DFT results

We ran DFT-PBE on cobalt nickel silicide (Co2NiSi6) (Immm, #71) and found that its volume is 13 Å³ per atom.
We ran DFT-PBEsol on Ca3MgF8 (Pm-3m) (remark: doubtful: it includes the strain energy of another functional's geometry) and found that its energy of mixing from CaF2 and MgF2 in the Fm-3m structure is 27.51 meV/atom.
We ran PBE+D4 on BiSb3Se2Te2S2 (Cm, #8) (remark: doubtful: the gap is so narrow that the bands may be crossed or inverted) and found that its calculated band gap is 0.1 eV.
When SiGe5 (I-4m2, #119) is calculated with DFT-PBEsol, the volume is 22 Å³ per atom.
We ran DFT (LDA) on the (010) surface of GeSi5 (Imm2, #44) (17.4 Å film with H-terminated surfaces) and found that its ionization potential is 4.6 eV.
When BiS2 (monoclinic high-pressure phase, C2/m) is measured, the band gap is 1.1 eV (powder, UV-Vis-NIR spectroscopy). We ran DFT (r2SCAN) on the (001) surface of bismuth sulfide (BiS2) (C2/m, #12) (4.4 Å slab) and found that its calculated band gap is 1.8 eV.
We ran rev-vdW-DF2 on a neutral Mo-on-Te antisite defect (Mo(Te)) (next to 3 Mo) in ordered W0.5Mo0.5STe (P3m1, #156) (supercell size: 24 atoms) and found that its net spin moment of the cell is 2.003 μB and its largest spin moment on one atom is 1.319 μB.
We ran DFT-PBEsol on a neutral Hf vacancy (V(Hf)) (site 2 of 2) in ordered Hf0.6Zr0.4N (C2/m, #12) (pure-element reservoirs, 30-atom supercell) (remark: doubtful) and found that its defect formation energy is 2.9 eV.